Computed values

| formula | symmetry | method | remark | result | observed |
|---|---|---|---|---|---|
| iron(III) arsenate | P-1, No. 2 | r2SCAN+U | - | elastic constant C45 -4.6 GPa; elastic constant C46 4.2 GPa; elastic constant C56 1.8 GPa | - |
| BiZnO3 | P-1, No. 2 | r2SCAN meta-GGA | - | elastic constant C44 69.4 GPa; elastic constant C55 52.1 GPa; elastic constant C66 50.4 GPa; elastic constant C14 -8.8 GPa; elastic constant C15 2.1 GPa; elastic constant C16 28.6 GPa | - |
| MnAu | P4/mmm, No. 123 | r2SCAN meta-GGA | - | ρλ along the worst axis 12.2 ×10⁻¹⁶ Ω m² | - |
| inverse spinel nickel(II) aluminate | P4_122, No. 91 | r2SCAN+U shifted to the HSE06 gap | - | long-wavelength index of refraction 1.79; high-frequency dielectric constant ε∞ 3.19; index of refraction at 589 nm 1.81; static electronic birefringence 0.001; birefringence at 589 nm 0.001; Abbe number 57 | NiAl2O4 (Fd-3m): refractive index 1.875 (at 589 nm) |
| Pm2O3 | P-3m1 | HSE06 hybrid DFT | 4f levels left out | calculated band-gap energy 5.34 eV | - |
| Sc3PtZn3Si2 | P-62m, No. 189 | r2SCAN meta-GGA | - | unscreened free-electron (Drude) plasma energy 2.96 eV; minimum unscreened plasma energy over polarizations 2.79 eV; position of the lowest plasmon resonance 15.19 eV; absorptance averaged over the solar spectrum in the opaque limit 48 %; visible transmittance T_vis at a film thickness of 10 nm 24 %; width of the energy range where the principal components of Re ε differ in sign 0.00 eV | - |
| La4CoGa | C2/c, No. 15 | r2SCAN meta-GGA | - | 5d orbital population per La atom (occupied states) 2.3; barycentre of the filled part of the La 5d band referenced to the Fermi energy -1.37 eV; 4f orbital population per La atom (occupied states) 0.2; barycentre of the filled part of the La 4f band referenced to the Fermi energy -1.09 eV; 3d orbital population per Co atom (occupied states) 7.9; barycentre of the filled part of the Co 3d band referenced to the Fermi energy -1.76 eV | - |
| La3ZrAl8 | R3m, No. 160 | r2SCAN meta-GGA | - | reflectivity (450 nm) 60 %; reflectivity (550 nm) 61 %; reflectivity (633 nm) 59 %; reflectivity (650 nm) 59 % | - |
| CuAs2O6 | C2/m, No. 12 | r2SCAN+U | - | ⟨μ_spin(Cu)⟩ including induced moments 1 Bohr magnetons | - |
| hexagonal germanium(II) selenide | - | HSE06 hybrid DFT | - | calculated direct band gap 0.41 eV; calculated E_gap with SO coupling 0.20 eV; calculated lowest direct bandgap including spin-orbit interaction 0.39 eV | GeSe (P63mc): optical gap 0.5 eV (nanostructure, doped, 295 K, synchrotron FTIR absorbance); GeSe (orthorhombic layered, Pnma): smallest direct gap 1.21 eV (300 K, photoreflectance) |
| ordered Hf0.25Zr0.75Fe2 | R3m, No. 160 | r2SCAN meta-GGA | - | N_5d(EF) of Hf in states/(eV·Hf atom) 0.47; N_4d(EF) of Zr in states/(eV·Zr atom) 0.51; N_3d(EF) of Fe in states/(eV·Fe atom) 0.41 | - |
| NaWF6 | P-1 | r2SCAN+U+rVV10 shifted to the HSE06 gap | - | n(589 nm) at 26° from the a axis 1.56; refractive index at 589 nm at 46° to the c axis 1.58; refractive index at 589 nm at 44° to the c axis 1.60 | - |